Simulation summary

DD-r²SCANH with spin-orbit coupling run on cubic Na3PSe4 (space group I-43m, #217) finished: calculated E_g = 2.73 eV
HSE06 run on CaLiSb (space group Pnma, #62) finished: calculated E_g = 1.13 eV
r²SCAN+rVV10 run on Ga2Sb2Te5 (space group P-3m1, #164) finished: volume = 31.9 Å^3/atom
r²SCAN, from the Fermi surface run on IrNiLuB2 (space group I-4m2, #119) finished: average plasma frequency ω_p = 5.50 eV
r²SCAN+rVV10 run on CdLiSb (space group F-43m, #216) (remark: without LO-TO splitting) finished: highest phonon wavenumber at q = 0 (without LO–TO splitting) = 245 cm⁻¹
r2SCAN run on BaEr2Si3O10 (space group P21/m) finished: E_form = -3.47 eV atom⁻¹
HSE06 run on half-Heusler HfRhSb (space group F-43m) finished: calculated smallest direct gap = 2.18 eV
PBEsol, quasi-harmonic to first order run on Zn3Mg2Si4As9 (space group C2, #5) finished: mean linear thermal expansivity at 300 K calculated with the PBEsol functional = 5.8 ppm/K, average linear thermal expansion coefficient from 300 to 1000 K calculated with PBEsol = 6.7 ppm/K, average Grüneisen parameter at 300 K (PBEsol) = 0.66, isochoric thermal pressure coefficient at 300 K calculated with the PBEsol functional = 1.12 MPa/K
r²SCAN+rVV10 run on Li2GeO3 (space group Cmc2_1, #36) finished: net magnetization = 0.00 μB/atom
PBEsol run on AgSc4C2I (space group P-6m2, #187) finished: net magnetization = 0.00 μB/atom
r2SCAN run on Pd5B2 (space group C2/c, #15) finished: volume = 12.4 Å^3/atom; vs experiment: volume = 12.29 Å³/atom (diffraction)
a constant relaxation time in r²SCAN with spin-orbit coupling run on K2RbAs (space group Fm-3m, #225), temperature: 600, doping: 21 finished: p-type Seebeck coefficient S (CRTA, p = 10²¹ cm⁻³, T = 600 K) = 211 μV K⁻¹